Simulation summary

formula	symmetry	case	experimental value	theory	remark	result
trigonal Pt$_{3}$NiCo$_{5}$	P31m, No. 157	-	-	SOGGA11	-	volume per atom 13.1 Å³/atom
orthorhombic HfO$_{2}$	Pmn2$_{1}$, No. 31	-	HfO2 (monoclinic, P21/c): formation enthalpy = -1113 kJ/mol, or -3.845 eV/atom (298 K)	PBEsol	-	ΔE$_{f}$ -3.53 eV atom⁻¹
alpha-Mg$_{2}$C$_{3}$	-	+6.75% shear deformation between [001] and [010]	-	HLE17	-	calculated E$_{g}$ 2.28 eV
monoclinic ordered Ta$_{0.25}$Nb$_{0.75}$As	C2, No. 5	-	-	r2SCAN	-	average distance d$_{avg}$ from Nb to the 6 nearest atoms 2.625 angstrom; average distance d$_{avg}$ from Ta to the 6 nearest atoms 2.623 angstrom
rhombohedral MoLiCl$_{6}$	R-3, No. 148	-	-	r2SCAN	-	volume per atom 23.0 Å³/atom
tetragonal Pt$_{4}$Zr$_{3}$As$_{4}$	I-42m, No. 121	-	-	GLLB-SC	-	calculated minimum direct band gap 0.431 eV
orthorhombic Ga$_{2}$NSb	Pmc2$_{1}$, No. 26	+2.4% [100] uniaxial strain	-	optPBE-vdW	-	DOS within ~0.2 eV of E$_{F}$ 0.213 states/eV per atom; strain energy 2.564 meV/atom; axial stress under uniaxial loading (tensile positive) 1.765 GPa
In5As3O3	Pmm2	-	-	r2SCAN	-	volume per atom 25.5 Å³/atom
tetragonal MoZrN	P4/nmm, No. 129	-	-	PBEsol+DMFT	-	largest long-lived d-shell local moment in the paramagnetic state 0.000 μ_B; maximum instantaneous local moment of a d shell 1.736 μ_B; mass enhancement factor 1.073
orthorhombic BaFBr	Pnma, No. 62	-	-	PBEsol	without LO-TO splitting	ω$_{max}$(Γ) 273 cm^-1
trigonal Cd$_{2}$OS	P3m1, No. 156	at 2 gigapascals	-	SevenNet-l3i5 (machine-learned potential)	-	lowest q = 0 optical phonon frequency ν$_{opt}$ (minus sign if imaginary) 40.09 cm^-1
Ta	Im-3m	-1% biaxial strain in the (111) plane	unstrained Ta (Im-3m): plasma energy = 6.2 eV, plasma energy = 7.2 eV (295 K, Drude fit)	r²SCAN+SOC	-	DOS within ~0.2 eV of E$_{F}$ 1.309 states/eV per atom; ⟨v$_{F}$⟩ 5.931 10⁵ m/s; free-carrier plasma energy averaged over all directions 8.775 eV; Drude ħω_p (ab-plane component) 8.779 eV; intraband plasma energy for polarisation parallel to the c axis 8.768 eV; bulk resistivity × MFP, directional mean 4.314 10⁻¹⁶ Ω m²
monoclinic MoBaO$_{4}$	P2$_{1}$/m, No. 11	-	-	PBEsol	doubtful	conduction-band effective mass 3.27 m_0
monoclinic SnGeSi$_{8}$C$_{2}$	Cm, No. 8	-	-	PET-OMAD-S (machine-learned potential)	-	ΔE$_{f}$ 0.35 eV atom⁻¹
monoclinic Sr$_{3}$NF$_{3}$	P2$_{1}$/m, No. 11	-	-	PBEsol+D3	-	ΔE$_{f}$ -3.05 eV atom⁻¹
trigonal Ge$_{3}$C	P-3m1, No. 164	-	-	PBEsol	-	volume per atom 17.4 Å³/atom